Simulation summary

Formula & Symmetry & System & Method & Result & lab value \\
\hline
InZnF$_3$ & Pm$\bar{3}$m, No. 221 & - & DFT-PBEsol & softest optical mode frequency at q = 0 (negative if unstable) 29.03 cm^-1; ε$_∞$ (isotropic average) 4.047; directionally averaged long-wavelength refractive index 2.012; Δn (n$_e$ − n$_o$) 0.000 & - \\
NiAg$_3$In$_2$ & P$\bar{3}$m1, No. 164 & - & DFT-PBEsol & softest optical mode frequency at q = 0 (negative if unstable) 50.77 cm^-1 & - \\
HCdOF & Pnma & - & DFT-PBEsol & softest optical mode frequency at q = 0 (negative if unstable) 46.75 cm^-1 & - \\
InSbO4 & F-43m & - & DFT-r2SCAN & softest optical mode frequency at q = 0 (negative if unstable) -110.2 cm^-1 & - \\
Ti$_2$Pt$_2$GaSb & I$\bar{4}$2d, No. 122 & - & DFT-r2SCAN & softest optical mode frequency at q = 0 (negative if unstable) 95.65 cm^-1; mean κ$_{lat}$ (T = 300 K) 15.57 W/m-K; 300 K lattice thermal conductivity (LTC) transverse to the c axis 15.95 W/m-K; lattice thermal conductivity κ$_L$ along c at room temperature 14.82 W/m-K; isotopically pure lattice thermal conductivity κ$_{pure}$ at room temperature, averaged over x, y and z 15.75 W/m-K & - \\
BaSr2CaTe4 & P2/m & - & DFT-r2SCAN & softest optical mode frequency at q = 0 (negative if unstable) 48.60 cm^-1; mean κ$_{lat}$ (T = 300 K) 3.867 W/m-K; isotopically pure lattice thermal conductivity κ$_{pure}$ at room temperature, averaged over x, y and z 3.917 W/m-K & - \\
Zr$_3$Cu$_2$ & I4/mmm, No. 139 & P = 4 GPa & MACE-MPA-0 (machine-learned potential) & softest optical mode frequency at q = 0 (negative if unstable) 92.45 cm^-1 & - \\
zinc-blende InP & F-43m & -2.25% biaxial strain in the (110) plane & DFT-r2SCAN & softest optical mode frequency at q = 0 (negative if unstable) 303.5 cm^-1; mean κ$_{lat}$ (T = 300 K) 70.31 W/m-K; isotopically pure lattice thermal conductivity κ$_{pure}$ at room temperature, averaged over x, y and z 71.08 W/m-K & unstrained InP (F-43m): thermal conductivity = 68 W/(m K) (300 K, handbook value) \\
Ba$_2$HfZrP$_4$ & P2/m, No. 10 & - & DFT-r2SCAN & softest optical mode frequency at q = 0 (negative if unstable) 74.21 cm^-1 & - \\
Ga$_5$N$_2$Sb$_3$ & Imm2, No. 44 & - & PET-OMAD-S (machine-learned potential) & softest optical mode frequency at q = 0 (negative if unstable) -31.04 cm^-1 & - \\
HfZrTa$_2$Si$_2$ & I4mm, No. 107 & - & DFT-PBEsol & softest optical mode frequency at q = 0 (negative if unstable) 109.2 cm^-1 & - \\
Ba$_2$SrO$_3$ & Immm, No. 71 & - & rigid-ion Morse (force field) & softest optical mode frequency at q = 0 (negative if unstable) 86.95 cm^-1 & - \\
NaCl-type InAs & - & uniaxial [110] strain of -4.5% & GFN1-xTB (tight binding) & softest optical mode frequency at q = 0 (negative if unstable) 196.3 cm^-1 & - \\
ZnAsSe$_2$S & P$\bar{1}$, No. 2 & at the lattice parameters of ZnPSe$_2$S & r²SCAN+D3(BJ) & softest optical mode frequency at q = 0 (negative if unstable) 48.42 cm^-1 & - \\
B2 PdIn & - & uniaxial [111] strain of +0.75% & MACE-MPA-0 (machine-learned potential) & softest optical mode frequency at q = 0 (negative if unstable) 125.5 cm^-1 & - \\
YAu2Ge2 & I4/mmm & - & PET-OMAD-S (machine-learned potential) & softest optical mode frequency at q = 0 (negative if unstable) -32.95 cm^-1 & - \\
Mg$_6$AgGa & I4/mmm, No. 139 & - & DFT-PBEsol & softest optical mode frequency at q = 0 (negative if unstable) 70.39 cm^-1; phonon-induced electrical resistivity parallel to the basal plane at room temperature 8.568 uOhm cm; 300 K lattice-scattering resistivity along c 7.710 uOhm cm; EPC constant λ 0.390; electronic mean free path at room temperature 12.90 nm & - \\
Na$_2$ZnSiSe$_4$ & I$\bar{4}$, No. 82 & - & DFT-r2SCAN & softest optical mode frequency at q = 0 (negative if unstable) 53.45 cm^-1; ε$_∞$ (isotropic average) 4.754; directionally averaged long-wavelength refractive index 2.180; Δn (n$_e$ − n$_o$) -0.004 & - \\
Pt$_7$Ni$_2$ & P$\bar{3}$1m, No. 162 & P = 5 GPa & PET-OMat-S (machine-learned potential) & softest optical mode frequency at q = 0 (negative if unstable) 63.12 cm^-1 & - \\
ThCr2Si2-type SrRh$_2$As$_2$ & - & uniaxial [001] strain of +2.4% & DFT-HSE06 & softest optical mode frequency at q = 0 (negative if unstable) 91.70 cm^-1 & - \\
B2 RhAl & Pm-3m & -2% biaxial strain in the (111) plane & DFT-r2SCAN & softest optical mode frequency at q = 0 (negative if unstable) 272.9 cm^-1 & - \\
NiCu$_8$ & I4/mmm, No. 139 & - & DFT-PBEsol & softest optical mode frequency at q = 0 (negative if unstable) 155.2 cm^-1 & - \\
HfRu$_2$B$_2$ & I4/mmm, No. 139 & P = 12 GPa & optB88-vdW & softest optical mode frequency at q = 0 (negative if unstable) 128.7 cm^-1 & - \\
Co$_3$NiAl$_4$ & Im$\bar{3}$m, No. 229 & - & MACE-MPA-0 (machine-learned potential) & softest optical mode frequency at q = 0 (negative if unstable) 151.8 cm^-1 & - \\